Calculated properties

| crystal | symmetry | system | method | remark | result | measured |
|---|---|---|---|---|---|---|
| Mo4Se5Te3 | P3m1 | - | PBE+D3(BJ) | doubtful: the gap is so narrow that the bands may be inverted | hole effective mass (harmonic mean over directions) 1.262 m_e | - |
| BaBiS2F | P4/nmm | - | PBE+D3 | - | mean atomic volume 25 Å3/atom | - |
| B2 CoGa | Pm-3m | - | r²SCAN | - | D(E) averaged from about 0.2 eV below to about 0.2 eV above E_F 0.536 states/eV per atom; average band velocity magnitude at E_F 2.630 10⁵ m/s | - |
| PbRuO3 | Pm-3m | - | GGA-PBEsol | - | D(E) averaged from about 0.2 eV below to about 0.2 eV above E_F 0.652 states/eV per atom; spin polarization near the Fermi level -1.06 %; largest on-site spin moment 0.817 Bohr magnetons | - |
| W4Ag3 | Fmm2 | - | r²SCAN | - | largest Ag–ligand distance in the first coordination shell 3.269 angstrom | - |
| LiCoF4 | P2_1/c | - | GGA-PBE | - | lattice parameter along the a axis 5.517 angstrom; cell parameter along the b axis 4.736 angstrom; unit cell dimension c 5.653 angstrom; mass per unit volume 3.515 g cm⁻³; average nearest-neighbour interatomic distance 1.925 angstrom; conventional unit cell angle β 114.9 ° | a = 5.435, b = 4.653, c = 5.539 Å (170 K, neutron powder diffraction, on the paper's own axes) |
| Ti2VTa2C5 | R-3m | +3% biaxial strain in the (0001) plane | GGA-PBE | - | D(E) averaged from about 0.2 eV below to about 0.2 eV above E_F 0.399 states/eV per atom; strain energy E_s 32.28 meV/atom; direction-averaged in-plane stress σ_ip (positive for tension) 15.86 GPa | - |
| ordered In0.5Ga0.5P0.5As0.5 | P3m1 | - | PET-OMAD-S+D3(BJ) (machine-learned potential) | - | mean atomic volume 23 Å3/atom | - |
| SrNbO3 | P4/mbm | under uniaxial strain of +1.6% in the [001] direction | r²SCAN | - | calculated band gap 0.0 eV | - |
| PbCdS2 | R-3m | with the lattice vectors of PbCdSe2 | PET-OMAD-S (machine-learned potential) | - | elastic stiffness c44 14.08 GPa; Hill-averaged Poisson ratio 0.363; aggregate compressional wave velocity V_P 3.016 km/s; polycrystalline shear wave velocity 1.399 km/s; Debye temperature from elastic wave velocities 160.0 K | - |
| RuNiIrAl2 | I4mm | - | GGA-PBEsol | - | calculated band gap 0.0 eV | - |
| GeSiN2O | P2_1 | - | PBE+D3 | - | calculated min. direct gap 3.898 eV | - |
| wurtzite MgTe | - | biaxial ε_∥ = +0.75%, (0001) plane | GW (G0W0@PBE) | - | calculated band gap 3.4 eV | unstrained MgTe (β, wurtzite, P63mc): band gap 3.49 eV (direct) |
| Ge2ZrSnO6 | R3m | +2% biaxial strain parallel to (10-10), zero out-of-plane strain | LDA | - | effective mass of electrons 0.76 m_e | - |
| LaBiAl2O6 | P-3m1 | - | GGA-PBEsol | - | hole effective mass (harmonic mean over directions) 1.905 m_e; G_VRH 34.52 GPa; polycrystalline Young's modulus (Hill) 96.58 GPa; elastic stiffness c11 164.8 GPa; elastic stiffness c12 149.8 GPa | - |
| ordered In0.2Ga0.8N | R3m | shear strain of +4.5% between the [11-20] and [1-100] directions | PET-OMAD-S (machine-learned potential) | - | strain energy E_s 7.354 meV/atom; stress in shear 4.283 GPa | - |
| Ge2Si | P3m1 | - | r²SCAN | - | mean atomic volume 22 Å3/atom | - |
| Co3Ni2Si10 | I4/mmm | - | MACE-MPA-0 (machine-learned potential) | - | E_form -0.5 eV atom⁻¹ | - |
| Ag3Al | Fm-3m | - | GGA-PBEsol | - | mass per unit volume 8.934 g cm⁻³; average nearest-neighbour interatomic distance 2.766 angstrom; lattice parameter along the a axis 6.388 angstrom; mean bond length between the Ag site and its 8 nearest neighbours 2.766 angstrom | Ag3Al (Mn type (cP20), P4332): density 8.7 g/cm³ |
| WVO4 | Cmmm | - | GGA-PBE | - | mass per unit volume 7.614 g cm⁻³; average nearest-neighbour interatomic distance 1.966 angstrom; lattice parameter along the a axis 6.644 angstrom; cell parameter along the b axis 6.852 angstrom; unit cell dimension c 2.862 angstrom; mean bond length between the W site and its 6 nearest neighbours 1.998 angstrom | - |
| SnO2 | P3121 | - | LDA | - | mean atomic volume 14 Å3/atom | SnO2 (P42/mnm): volume 11.97 Å³/atom (diffraction) |
| GaAl2BN4 | P3m1 | - | GGA-PBEsol | - | mean atomic volume 10 Å3/atom | - |
| VOBr | - | 2D form, biaxially strained in plane by +4% | r²SCAN | - | ionization energy 5.8 eV | - |
| CdZn2SSe2 | Cm | under uniaxial strain of -1% in the [100] direction | GGA-PBE | - | largest Cd–ligand distance in the first coordination shell 2.659 angstrom; average transverse strain 0.272 % | - |